Computed values

RPBE run on BiPdRbCsAs [Amm2] finished: computed bandgap energy = 0.61 eV
HSE06@PBE run on SnRbCl3 [P21/m] finished: computed bandgap energy = 3.53 eV
WC run on ScLa3O6 [R3] finished: computed bandgap energy = 3.96 eV
DFT-r2SCAN run on AuCsI2Cl [I4/mmm] finished: computed bandgap energy = 0.49 eV
DFT-r2SCAN run on AgFeAs [P4/nmm], (001) surface, 12.0 Å film (remark: doubtful) finished: computed bandgap energy = 0.00 eV
HSE06@PBE run on SnGeSe2 [P21/m] finished: computed bandgap energy = 0.99 eV
DFT (LDA) run on CuSr2O2Br2 [I4/mmm] (remark: doubtful: it relaxed to a cell whose proportions differ from the given one's by over 8%) finished: computed bandgap energy = 0.00 eV
DFT-PBE run on ZnMgO2 [Pmn21], (100) facet, thickness t = 9.8 Å finished: computed bandgap energy = 2.15 eV; vs experimental value: Mg0.5Zn0.5O (alloy): band gap = 4.5 eV (film)
rVV10 run on BN [P-6m2], 2D sheet, 2L finished: computed bandgap energy = 4.46 eV; vs experimental value: BN (P-6m2): optical gap = 5.83 eV (film, 1 layer, UV-vis absorption)
HSE06@PBE run on InGa5P3As3 [Cm] finished: computed bandgap energy = 1.47 eV
optB86b-vdW+U run on NbTiO4 [Cmmm], (100) facet, thickness t = 6.6 Å finished: computed bandgap energy = 0.00 eV
DFT-PBEsol run on Mg3Ag [P63/mmc] finished: computed bandgap energy = 0.00 eV; vs experimental value: Mg3Ag (phase not stated): band gap = 0 eV (metallic, no gap)
DFT-PBEsol run on ZrHfN2 [C2/m], (010) facet, thickness t = 8.0 Å finished: computed bandgap energy = 0.00 eV
HSE06@PBE run on Al2Ga3PSb4 [Cm] finished: computed bandgap energy = 0.70 eV
DFT-HSE06 run on Mg2Si, (110)-oriented film, ~11 Å thick, outermost Mg replaced by Be (remark: doubtful: the step to a band edge, which was taken from another method's bands, may not hold here) finished: computed bandgap energy = 0.00 eV
DFT-HSE06 run on CdZnSeS [R3m] finished: computed bandgap energy = 1.72 eV; vs experimental value: Cd0.5Zn0.5S0.5Se0.5 (wurtzite, P63mc): band gap = 2.43 eV (film, 300 K, optical transmission)